First-principles data

According to DFT-r2SCAN, orthorhombic scandium fluoride [Pnna, No. 52] has an atomic volume of 16 A^3/atom. In experiments on ScF3 (Pm-3m), the volume is 16.15 Å³/atom (300 K, diffraction).
According to DFT-r2SCAN, tetragonal Zn2O [P4_2/mmc, No. 131] has a ΔEf of -0.8 eV per atom.
According to r2SCAN+U, monoclinic NiPdO3 [C2/m, No. 12] has a net magnetization of 0.0 μB per atom.
At the r2SCAN+rVV10 level, chalcopyrite BeSiAs2 [I-42d] shows a modulus of rigidity (G) of 64 GPa and a Young's modulus E of 154 GPa.
According to r2SCAN+rVV10, orthorhombic ReBrCl3 [Pbca, No. 61] has an atomic volume of 26 A^3/atom.
According to DFT-r2SCAN, cubic ordered Mg0.5Zn0.5Mn [Fm-3m, No. 225] has a density of 5.34 g/cm³, a decomposition energy (negative if stable) of 78 meV/atom, an E_coh per atom of 2.41 eV per atom and a DOS(EF) of 0.31 per eV per atom.
At the DFT-r2SCAN level, monoclinic CeFeAl3Si [P2_1/m, No. 11] shows a largest atomic magnetic moment of 1.67 μB, a saturation magnetic polarisation Js of 0.00 T, a magnitude of the spin polarization at the Fermi level of 0.00 % and an energy by which FM order is favored over the best competing order of -45 meV per magnetic atom.
At the DFT-r2SCAN level, Ti3Nb2Mn6Sn [P-3m1] shows an atomic volume of 16 A^3/atom.
According to DFT-r2SCAN, hexagonal FeGa2Al6 [P-62m, No. 189] has a ΔEf of 0.0 eV per atom.
At the r2SCAN+rVV10 level, monoclinic AlSn2Se5F [C2/m, No. 12] shows a net magnetization of 0.0 μB per atom.
According to r2SCAN+rVV10, rhombohedral AlZrMoS5 [R-3m, No. 166] has a decomposition energy (negative if stable) of 37 meV/atom, an E_coh per atom of 5.21 eV per atom and a DOS(EF) of 0.27 per eV per atom.
At the DFT-r2SCAN level, monoclinic Co4Ni [P2_1/m, No. 11] shows a net magnetization of 1.6 μB per atom.
At the DFT-PBEsol level, tetragonal Fe4Ni3PtSi16 [P4/mmm, No. 123] shows an atomic volume of 13 A^3/atom.
At the r2SCAN linear response level, orthorhombic copper ferrite [Imma, No. 74] (transition: Néel) shows a linear-response MFA antiferromagnetic transition temperature T_N of 1079 K and a Weiss temperature from linear-response exchange parameters of -1117 K.
At the DFT-r2SCAN level, hexagonal Ti3Mn3Si2As [P-62m, No. 189] shows a density of 5.52 g/cm³, a decomposition energy (negative if stable) of 20 meV/atom, an E_coh per atom of 4.68 eV per atom and a DOS(EF) of 0.23 per eV per atom.
According to DFT-r2SCAN, hexagonal ScNbVMn3 [P6_3mc, No. 186] has a largest atomic magnetic moment of 2.64 μB, a saturation magnetic polarisation Js of 0.46 T and a magnitude of the spin polarization at the Fermi level of 17 %.
According to r2SCAN+rVV10, triclinic BaGa4C5 [P-1, No. 2] has an atomic volume of 16 A^3/atom.
According to DFT-r2SCAN, cubic Mn2NbAl [Fm-3m, No. 225] has a net magnetization of 1.3 μB per atom.
At the r2SCAN+rVV10 level, Ti4VTe4 [I4/m] shows a density of 6.57 g/cm³, a decomposition energy (negative if stable) of 4 meV/atom, an E_coh per atom of 4.59 eV per atom and a DOS(EF) of 0.51 per eV per atom.
According to DFT-r2SCAN, the (01-12) surface of TiCr3Al2 [P-3m1] has an E_surf of 1.7 J/m2.
At the DFT-r2SCAN level, rhombohedral Er2LuC2 [R-3m, No. 166] shows a density of 8.89 g/cm³, a decomposition energy (negative if stable) of 2 meV/atom and a DOS(EF) of 0.26 per eV per atom.
According to DFT-r2SCAN, Nb3Mn3ZnSi2 [P-62m] has a net magnetization of 0.9 μB per atom.
At the DFT-r2SCAN level, Ag2Zn2SiO5 [P1] shows a ΔEf of -1.6 eV per atom.
According to PBEsol+DMFT at 600 K with a fixed double counting, monoclinic vanadium ditelluride [C2/m, No. 12] (double counting: fixed, kelvin: 600) has a spectral weight on magnetic ions normalised to the total at the poorer edge of the DMFT energy gap, assigned 0 if there is no gap or a broad band sets it of 0.00 %.
At the DFT-r2SCAN level, orthorhombic Ta4Si3 [Fmmm, No. 69] shows a net magnetization of 0.0 μB per atom.
According to DFT-r2SCAN, a (0001)-oriented surface of trigonal LiSr6Ca4Cr6O26 [P-3, No. 147] has an E_surf of 0.6 J/m2.
At the DFT-r2SCAN level, tetragonal calcium fluoride [I4_1/amd, No. 141] shows a ΔEf of -4.1 eV per atom. In the lab, CaF2 (Fm-3m) shows a formation enthalpy of -290.3 kcal/mol.
According to PBE0, LiBO2 [Pna21] has a theoretical bandgap energy of 10.8 eV. As measured, LiBO2 (P21/c) has an optical gap of 7.56 eV (vacuum-UV transmission cutoff).
At the DFT-r2SCAN level, monoclinic Ba5Nb5O14 [P2/m, No. 10] shows an atomic volume of 14 A^3/atom.
According to r2SCAN+U, monoclinic Mn2O(PO4) [C2/c, No. 15] has a ΔEf of -2.3 eV per atom.
At the DFT-r2SCAN level, Mn3CoH [P4/mmm] shows a density of 6.74 g/cm³, a decomposition energy (negative if stable) of 147 meV/atom, an E_coh per atom of 3.36 eV per atom and a DOS(EF) of 0.34 per eV per atom.
According to DFT-r2SCAN, hexagonal Y3O5 [P6_3/mcm, No. 193] has an atomic volume of 12 A^3/atom.